Calculated properties

* monoclinic Al₂Si₂O₇ (C2/c), (001) facet, 13.2 Å thick film: DFT (PBE) (remark: doubtful: it includes the strain energy of another functional's geometry) surface energy γ 1.42 J/m^2
* triclinic Bi₄Sb₄SeSTe₁₀ (P1): SevenNet-l3i5+D3(BJ) (machine-learned potential) volume per atom 31.5 Å³/atom
* monoclinic HfSnC₂ (Cm): DFT (PBE) volume per atom 16.2 Å³/atom
* chalcopyrite AgGaS2 (I-42d), (110) surface, 6.1 Å film: DFT (PBEsol) theoretical electronic band gap 1.86 eV [measured: bulk AgGaS2 (I-42d): band gap 2.7 eV (77 K, photoluminescence excitation)]